Formula  Space group  System  Theory  Remark  Volume per atom [Å³/atom]  measured
monoclinic SnZrHfGeO₈  Pm, no. 6  uniaxially strained by -0.5% along [001]  DFT-PBEsol  -  11.7  -
tetragonal PbSn₃Ga₄  I4̄2m, no. 121  under 0.5 GPa  DFT-PBEsol  -  23.0  -
hexagonal Ge₃N₄  P6₃/m, no. 176  under 20 GPa  PET-MAD-S 1.6 (machine-learned potential)  -  11.3  -
AlTa₃C₂ MAX phase  -  under biaxial strain of +2.4% in the (0001) plane  MACE-MPA-0 (machine-learned potential)  -  13.5  unstrained AlTa3C2 (P63/mmc): volume = 13.18 Å³/atom (293 K, diffraction)
AgCu2Sb  P3m1  -0.75% uniaxial strain along [11-20]  DFT-PBE  -  17.7  -
orthorhombic ZrHfN  Cmmm, no. 65  under biaxial strain of -1.6% in the (100) plane  DFT-PBEsol  -  15.0  -
tetragonal CuKH₃  I4/mcm, no. 140  -  PET-OMat-S+D3(BJ) (machine-learned potential)  -  11.1  -
tetragonal Cd₂MgBaO₄  P4/mmm, no. 123  -  DFT-PBE  -  16.0  -
Pb2CaCl6  I4/mmm  -  DFT-PBE  -  30.5  -
orthorhombic Cs₆Cl₅Br  Cmmm, no. 65  -  PET-OMAD-S (machine-learned potential)  -  34.3  -
Hf2S3O  P21  -2.4% biaxial strain in the (100) plane  DFT-PBE  -  18.7  -
cubic Cu₂Se  Pn3̄m, no. 224  under 3 GPa  DFT-r2SCAN  -  22.1  Cu2Se (F-43m) at ambient pressure: volume = 16.60 Å³/atom (diffraction)
tetragonal Cu₃Ca₂Ba₂HgO₈  P4/mmm, no. 123  under biaxial strain of +1% in the (001) plane  DFT-PBE  -  15.7  -
Fe6PdNi  P4/mmm  -  EAM (force field)  doubtful: it relaxed to a cell whose proportions differ from the given one's by over 8%  12.0  -
orthorhombic Zn₂Mg₂SeTe₃  Pmm2, no. 25  -  PET-MAD-S 1.6 (machine-learned potential)  -  29.3  -
LaCoAl4  Pmma  -  CHGNet 0.3.0 (machine-learned potential)  -  18.4  volume = 18.40 Å³/atom (diffraction)
MnGeO₃ ilmenite  -  under biaxial strain of +0.8% in the (0001) plane  DFT-PBEsol  -  10.5  unstrained MnGeO3 (Pbca): volume = 12.07 Å³/atom (diffraction)
orthorhombic CdSbSnBr  Pmmn, no. 59  uniaxially strained by -1.5% along [010]  DFT-PBEsol  -  27.2  -
tetragonal PdCo₂Fe  P4/mmm, no. 123  -  DFT-PBEsol  -  11.8  -
cubic Al₂Au₆Gd₃  Im3̄m, no. 229  -  PBE+U  -  22.1  -
hexagonal V₃Ga₃P₈  P6̄, no. 174  -  r²SCAN+rVV10  -  20.3  -
monoclinic Ga₃PAs₂  Cm, no. 8  Imm2-type ordering  MACE-MPA-0 (machine-learned potential)  -  22.6  -
trigonal Zr₂TiN₃  P3̄m1, no. 164  -  TPSS  -  11.3  -
trigonal AgRhCs₄C₄  P3̄m1, no. 164  -  DFT-PBEsol  -  28.7  -